Calculations on Ru4Ti3Al (Im-3m, #229) with r2SCAN yield a density of states within about 0.4 eV of the Fermi energy of 0.343 states/eV per atom and an energy relative to the composition-weighted average of RuAl and RuTi in their Pm-3m forms of -53.61 meV/atom.
Calculations on alpha-Ti (P63/mmc) with r2SCAN yield a density of states within about 0.4 eV of the Fermi energy of 1.066 states/eV per atom, a directionally averaged bare plasma frequency of 3.911 eV, an unscreened plasma energy in the basal plane of 3.853 eV, a Drude ħω_p (c-axis component) of 4.023 eV, an orientation-averaged ρλ product of 12.04 10⁻¹⁶ Ω m² and a basal-plane ρλ of 12.99 10⁻¹⁶ Ω m². In the lab, it shows a plasma energy of 2.52 eV (Drude fit by eye to infrared optical constants).
Calculations on TaNbC2 (P4/mmm) with PW91 (remark: doubtful) yield a density of states within about 0.4 eV of the Fermi energy of 0.332 states/eV per atom.
Calculations on In4Sb3N (P-43m) with PBE (remark: doubtful) yield a density of states within about 0.4 eV of the Fermi energy of 0.322 states/eV per atom.